Computed values

formula	space group	functional	volume [Å³/atom]	measured
B1 Re3	Cmcm	r2SCAN, at 300 K with vibrations	12.4	volume = 12.21 Å³/atom (diffraction)